First-principles data

With optPBE-vdW, we obtain for Pd6Sc3In2Y in Immm, no. 71 a volume of 18.7 Å³/atom. Calculations on ZnAg3Cu3Ni in Amm2, no. 38 with MACE-MPA-0 (machine-learned potential) yield a volume of 14.4 Å³/atom. Calculations on Pb2Cu in Fm-3m, no. 225 with PBEsol yield a volume of 24.5 Å³/atom. Calculations on ZnBa2NAs in P21/m, no. 11 with PET-MAD-S 1.6 (machine-learned potential) yield a volume of 26.0 Å³/atom. Calculations on Zr2MnIn2Se6 in C2/m, no. 12 with SevenNet-0 (machine-learned potential) yield a volume of 27.4 Å³/atom. Calculations on RuSr2H6 in Fm-3m, no. 225 with PBEsol yield a volume of 11.8 Å³/atom. Measurements on RuSr2H6 (Fm-3m) find a volume of 12.19 Å³/atom (diffraction). Calculations on Cu6NiSc2 in C2/m, no. 12 with r²SCAN yield a volume of 13.4 Å³/atom. Calculations on Ti2RuRhCo2Al2 in P-4m2 with PBEsol yield a volume of 12.8 Å³/atom. Calculations on VC in P-6m2, no. 187 with PET-OMat-S (machine-learned potential) yield a volume of 9.2 Å³/atom. In the lab, VC (Fm-3m) shows a volume of 9.14 Å³/atom (diffraction). Calculations on Zr2SiGeO8 in I-4m2, no. 119 with r²SCAN yield a volume of 11.4 Å³/atom. With PET-MAD-S 1.6 (machine-learned potential), we obtain for La6Ag2Zn in P-3m1 a volume of 29.7 Å³/atom. With r²SCAN, we obtain for Ru3CaBaO10 in Cm, no. 8 (remark: doubtful) a volume of 13.4 Å³/atom. Calculations on perovskite RuYO3 with PBEsol yield a volume of 11.2 Å³/atom. With r2SCAN+rVV10, we obtain for BiCaBaBr in R-3m, no. 166 a volume of 39.1 Å³/atom. Calculations on In4Rh3 in R-3m, no. 166 with PET-OMAD-S (machine-learned potential) yield a volume of 18.1 Å³/atom. With MACE-MPA-0 (machine-learned potential), we obtain for TiCrAl6 in P4/mmm a volume of 15.0 Å³/atom. With PBEsol, we obtain for SnZnO2 in P-1 a volume of 14.9 Å³/atom. With HSE06, we obtain for ZnBe2Te3 in Cc, no. 9 a volume of 24.4 Å³/atom. Calculations on SnNi2Sr2Ge3 in Cm, no. 8 with r²SCAN yield a volume of 20.9 Å³/atom. With r²SCAN, we obtain for Zn3CuCdMgO6 in P3, no. 143 a volume of 12.4 Å³/atom. With r²SCAN, we obtain for Mn2Zr3S8 in C2/m a volume of 21.7 Å³/atom. Calculations on CdPb2SeTe2 in P3m1, no. 156 with PET-MAD-S 1.6 (machine-learned potential) yield a volume of 30.8 Å³/atom. With r²SCAN, we obtain for Cd2Si2PAs3 in C2, no. 5 a volume of 23.3 Å³/atom. With r²SCAN, we obtain for CdMgHgZnS4 in C2 a volume of 23.3 Å³/atom.